1. chalcopyrite CuGaTe2, temperature: 300: Boltzmann equation in PBEsol PBEsol-BTE ⟨κ_lat⟩ at 300 K 12.89 W/(m K), lowest directional κ_L at 300 K from the PBEsol phonon Boltzmann transport equation 12.89 W/(m K), PBEsol-BTE phonon thermal conductivity anisotropy factor (maximum/minimum) at T = 300 K 1.00, average phonon linewidth-to-frequency ratio at 300 K from the Boltzmann transport equation with PBEsol 1.02 %, coherence fraction κ_C/κ_L at 300 K (PBEsol, BTE) 1.42 %; vs lab value: thermal conductivity = 8 W/(m K) (polycrystal, 295 K, laser flash with Dulong-Petit heat capacity)
2. cation-ordered orthorhombic ZnTiN2: r2SCANh (remark: without LO-TO splitting) top zone-centre optical mode 788 cm^-1
3. Ni6ZnSn (P-6m2): r2SCAN, for the best-conducting or the mean polarisation (remark: above a zero of ε1 at 3.47 eV that is too damped to count) energy of the lowest-lying plasmon mode for the most conducting or the mean polarization 14.23 eV
4. Mn3Co (Cmcm): r2SCAN+DMFT at 600 K with a fixed double counting T_vis of a 10 nm metal film from DMFT 18 %, E_g from paramagnetic DMFT optics 0.0 eV, DMFT optical conductivity integrated up to 0.5 eV, normalized to the band-structure value 62 %, DMFT absorption coefficient at 5000 nm 31.0 per μm, DMFT reflectance at 5000 nm 85 %, α_sol (flat surface, DMFT) 31.2 %
5. BaP3 (C2/m): r2SCAN density 3.82 g/cm^3, E_compound − E_competing phases -33 meV atom⁻¹, E_coh 3.89 eV per atom
6. K10Co4O9 (P1): r2SCAN+U volume 19.1 Å³ per atom
7. Ba2CrNbO6 (P63/mmc), (11-20) surface: r2SCAN+U (remark: may be polar) surface energy σ 2.10 J m-2
8. K4Nb15O24 (C2/m): r2SCAN, intrinsic part, bands filled at 300 K unconventional spin Hall conductivity (r²SCAN, spin polarisation along the spin flow) 121 ħ/e S/cm, spin Hall conductivity (r2SCAN) -73 ħ/e S/cm